formula & space group & case & functional & remark & result & experimental value \\
\hline
GaC & #194 & - & PBE & doubtful; without LO-TO splitting & ω$_{max}$(Γ) 573 cm^-1 & - \\
HfSnSi$_{2}$O$_{8}$ & #119 & - & PBEsol & - & orientationally averaged effective hole mass (harmonic average) 2.232 mₑ & - \\
1T-HfS2 & P-3m1 & -3% biaxial strain in the (0001) plane & PBE+D3(BJ) & - & electron band mass 0.42 mₑ & - \\
AuCu3-type ScIn$_{3}$ & #221 & - & PBE & - & cell volume per atom 23.4 Å³/atom & volume 22.18 Å³/atom (diffraction) \\
Pb2SSe & P2/m & +1% biaxial strain in the (010) plane & PET-MAD-S 1.6 (machine-learned potential) & - & cell volume per atom 28.5 Å³/atom & - \\
simple cubic Sb & - & under 1 GPa & PBE & - & average Fermi velocity 15.96 10⁵ m/s; G$_{VRH}$ 23.21 GPa; isotropic Young's modulus in the Voigt–Reuss–Hill (VRH) scheme 61.81 GPa; elastic stiffness constant C$_{11}$ 150.4 GPa; elastic stiffness constant C$_{12}$ 16.59 GPa; elastic stiffness constant C$_{44}$ 9.24 GPa & Sb (R-3m) at ambient pressure: shear modulus 19.3 GPa, Young's modulus 77.9 GPa (as-cast) \\
FeCrO$_{3}$ & #155 & - & PBE & - & formation energy per atom -1.61 eV atom⁻¹ & - \\
ordered Cd$_{0.25}$Hg$_{0.25}$Zn$_{0.5}$S & #156 & +1% (0001) biaxial strain & PBE & - & cell volume per atom 23.5 Å³/atom & - \\
In$_{3}$GaAl$_{3}$Sb$_{7}$ & #160 & - & MACE-MPA-0 (machine-learned potential) & without LO-TO splitting & ω$_{max}$(Γ) 283 cm^-1 & - \\
Zn$_{3}$CO & #155 & - & rev-vdW-DF2 & - & calculated band gap 1.41 eV & - \\
CuVSSe & #25 & -0.5% (001) biaxial strain & AM05 & - & net spin moment 0.50 μB per atom & - \\
Al$_{6}$P$_{5}$As & #156 & under 3 GPa & rSCAN & - & calculated E$_{g}$ (direct) 2.566 eV & - \\
ordered Ge$_{0.5}$Si$_{0.5}$O$_{2}$ & #9 & - & MACE-MPA-0 (machine-learned potential) & - & formation energy per atom -2.38 eV atom⁻¹ & - \\
SrSe & Fm-3m & +2.4% shear strain between [001] and [110] & GW (G0W0@PBE) & - & calculated E$_{g}$ (direct) 3.967 eV & unstrained SrSe (Fm-3m): smallest direct gap 4.47 eV (single crystal, optical spectra) \\
monoclinic Ag$_{2}$CO$_{3}$ & - & uniaxial strain ∥ [010]: -2.4%, transverse dimensions constant & GW (G0W0@PBE) & - & calculated band gap 1.77 eV & unstrained Ag2CO3 (monoclinic, P21/m): band gap 2.5 eV \\
β-Si3N4 & P63/m & +1.2% biaxial strain in the (0001) plane & PBEsol & - & cell parameter a 7.719 angstrom; c 2.897 angstrom; crystallographic density D$_{x}$ 3.117 g/cm3; average nearest-neighbour interatomic distance 1.747 angstrom; minimum first-shell coordination distance d$_{min}$ of N 1.746 angstrom; d$_{max}$ from N to its first coordination shell 1.756 angstrom & unstrained Si3N4 (P63/m): density 3.2 g/cm³ (ceramic, hot-pressed, >95% Si3N4); unstrained Si3N4 (β, P63/m): a = 7.607, c = 2.911 Å \\